DFT results

formula	space group	system	theory	remark	result	experimental value
Pb₂Ga₂O₅	#71	-	DFT-PBEsol	doubtful	hole mass (harmonic mean over directions) 1.840 m_e	-
Zn2Si2PSb2As	C2	-	DFT-PBEsol	-	hole mass (harmonic mean over directions) 0.130 m_e	-
ZnSc₂GeN₄	#121	-	DFT (r2SCAN)	-	hole mass (harmonic mean over directions) 2.775 m_e	-
Cs2AuAs	Cmcm	-	DFT (LDA)	-	hole mass (harmonic mean over directions) 0.793 m_e	-
BaZnGe₂O₆	#148	-	DFT-PBEsol	doubtful	hole mass (harmonic mean over directions) 1.942 m_e	-
BaAlGeH	P3m1	+1% uniaxial strain along [0001]	DFT (LDA)	-	hole mass (harmonic mean over directions) 0.601 m_e; energy relative to the unstrained cell 0.283 meV/atom; uniaxial stress, positive in tension 0.531 GPa	-
CdClI	#12	-	rev-vdW-DF2	-	hole mass (harmonic mean over directions) 0.842 m_e	-
Cd2Mg4S5Se	P3m1	+3% shear strain between [11-20] and [0001]	DFT (r2SCAN)	-	hole mass (harmonic mean over directions) 0.507 m_e; energy relative to the unstrained cell 1.117 meV/atom; shear stress 0.496 GPa	-
delafossite YCuO2	R-3m	+3% biaxial strain in the (0001) plane, other dimensions held	DFT (r2SCAN)	doubtful	hole mass (harmonic mean over directions) 2.897 m_e	-
C₁₀H₆Tl₂F₄N₄	#12	3 GPa	GLLB-SC	doubtful	hole mass (harmonic mean over directions) 2.514 m_e	-
BaLuTe₂H	#123	-	DFT (r2SCAN)	-	hole mass (harmonic mean over directions) 0.386 m_e; shear modulus (Hill average) 27.06 GPa; Young's modulus (Hill average) 67.25 GPa; elastic constant C11 110.8 GPa; elastic constant C12 25.31 GPa	-
ZnSc₄As₄S	#160	-1.5% strain applied along the [11-20] axis	DFT (r2SCAN)	-	hole mass (harmonic mean over directions) 1.852 m_e; energy relative to the unstrained cell 0.713 meV/atom; uniaxial stress, positive in tension -0.544 GPa	-
WMoAs2Br2	P3m1	+1% biaxial strain in the (0001) plane	vdW-DF	-	hole mass (harmonic mean over directions) 7.135 m_e	-
thortveitite-type zinc pyrovanadate	-	sheared by +1.8% between the [010] and [100] axes	DFT-PBEsol	doubtful: it relaxed to a cell whose proportions differ from the given one's by over 8%	hole mass (harmonic mean over directions) 2.441 m_e; energy relative to the unstrained cell 0.277 meV/atom; shear stress 0.394 GPa	-
Na₂GaBO₄	#82	-	DFT (r2SCAN)	-	hole mass (harmonic mean over directions) 2.719 m_e	-
Cd₆S₂Se₃Te	#6	+1.6% strain applied along the [001] axis	DFT-PBEsol	doubtful: the gap is so narrow that the bands may be inverted	hole mass (harmonic mean over directions) 0.150 m_e	-
SrMoTeO₆	#149	-	LDA+U	-	hole mass (harmonic mean over directions) 1.547 m_e	-
BaSr₂Ti₃O₉	#164	+2.4% strain applied along the [11-20] axis	DFT-PBEsol	doubtful: the result may have an error that comes from the set-up or the analysis	hole mass (harmonic mean over directions) 1.178 m_e	-
SnC₂N₂Se₂	#2	in the unit cell of SnC₂N₂S₂	r2SCAN+rVV10	-	hole mass (harmonic mean over directions) 0.554 m_e	-
C₂₆H₁₆O₂	#14	-	r2SCAN+D3(BJ)	-	hole mass (harmonic mean over directions) 1.918 m_e	-
titanium trisulphide (TiS₃)	#11	-	rev-vdW-DF2	doubtful: the gap is so narrow that the bands may be inverted	hole mass (harmonic mean over directions) 0.729 m_e	hole mass = 0.37 m_e (along a, nano-ARPES)
C28H30O2S2	P-1	-	vdW-DF2	-	hole mass (harmonic mean over directions) 2.316 m_e	-
C₁₄H₁₂F₁₂I₂N₂	#2	6 GPa	rVV10	doubtful	hole mass (harmonic mean over directions) 2.823 m_e	-
Si₂C₃	#12	+2% strain applied along the [100] axis	DFT (r2SCAN)	-	hole mass (harmonic mean over directions) 0.423 m_e; energy relative to the unstrained cell 4.407 meV/atom; uniaxial stress, positive in tension 6.906 GPa	-